Calculations on MnO2 (manganese dioxide) [Pbcn, No. 60] with r²SCAN+U yield a formation energy of -1.8 eV per atom. Experimentally, MnO2 (P42/mnm) has a formation enthalpy of -520 kJ/mol (298 K, Kubaschewski thermochemical tables). Calculations on Na3Cr4O8 [R-3m] with PBE yield a formation energy of -1.9 eV per atom. Calculations on Si9Sb [P-3m1, No. 164] with r²SCAN+rVV10 yield a formation energy of 0.0 eV per atom. With PBE, we obtain for K2NaSb [P6/mmm, No. 191] a formation energy of -0.4 eV per atom. Calculations on CrTi3N3 [P4/mmm, No. 123] with r2SCAN yield a formation energy of -1.6 eV per atom. Calculations on scheelite-type lead molybdate with r2SCAN yield a formation energy of -2.0 eV per atom. As measured, PbMoO4 (I41/a) has a formation enthalpy of -1051.9 kJ/mol, or -1.817 eV/atom (wulfenite, 298.15 K). With r2SCAN, we obtain for YCuP2 [P4/nmm] a formation energy of -1.0 eV per atom. With PBE, we obtain for TaVOs2 [Fm-3m, No. 225] a formation energy of -0.2 eV per atom. Calculations on Cs2TlRhF6 [Fm-3m] with r2SCAN yield a formation energy of -2.4 eV per atom. With r²SCAN+U, we obtain for MnSiF6 [P21/c] a formation energy of -3.3 eV per atom. With r²SCAN+U, we obtain for CoAlF6 [Cmm2] a formation energy of -3.0 eV per atom. Calculations on Cs2CoGaO4 [C2, No. 5] with r²SCAN+U yield a formation energy of -1.7 eV per atom. Calculations on perovskite lutetium nickelate [Pnma, No. 62] with r2SCAN yield a formation energy of -2.5 eV per atom. With r²SCAN+U, we obtain for Pb2TiTcO6 [Pnc2, No. 30] a formation energy of -2.1 eV per atom. With r2SCAN, we obtain for Nd3Ru4Os2P6 [I4/mmm, No. 139] a formation energy of -1.0 eV per atom. With PBE, we obtain for chromium germanium carbide MAX phase a formation energy of -0.1 eV per atom. Calculations on Na2CoGeO4 [P2/c, No. 13] with r²SCAN+U yield a formation energy of -1.8 eV per atom. With r²SCAN+rVV10, we obtain for AuNbI6 [Cc, No. 9] a formation energy of -0.4 eV per atom. With r²SCAN+rVV10, we obtain for Na2Mg3C9Cl8 [P-3m1, No. 164] a formation energy of -1.3 eV per atom. Calculations on KTiI3 [Cmcm] with PBE yield a formation energy of -1.0 eV per atom. Calculations on Ruddlesden–Popper Cs2SnI2Cl2 [I4/mmm, No. 139] with HSEsol yield a formation energy of -1.5 eV per atom. Calculations on K2CuP [Cmcm, No. 63] with PBE yield a formation energy of -0.3 eV per atom. Calculations on CrF2 (chromium(II) fluoride) [Pbam, No. 55] with r²SCANh yield a formation energy of -2.8 eV per atom. In the lab, CrF2 (P21/c) shows a formation enthalpy of -186.3 kcal/mol (298 K). Calculations on Re3S4Br [P-1, No. 2] with r²SCAN+rVV10 yield a formation energy of -0.6 eV per atom. With HSEsol, we obtain for Cs2Sb3 [Fmmm, No. 69] a formation energy of -0.4 eV per atom. With HSE06, we obtain for CsHgOF [Cmc21, No. 36] a formation energy of -1.4 eV per atom. With r2SCAN, we obtain for RaBaPo2 [R-3m, No. 166] a formation energy of -1.8 eV per atom. With r2SCAN, we obtain for Ta5Sb4 [I4/m, No. 87] a formation energy of -0.2 eV per atom. With HSEsol, we obtain for Li2SrSiS4 [I-42m, No. 121] a formation energy of -1.5 eV per atom. Calculations on NH4P [P-1, No. 2] with r²SCAN+D4 yield a formation energy of -0.1 eV per atom. With r²SCAN+rVV10, we obtain for PbFCl-type zirconium oxysulfide a formation energy of -2.8 eV per atom. Calculations on Na2Ir2SnC [Immm, No. 71] with r2SCAN yield a formation energy of 0.1 eV per atom.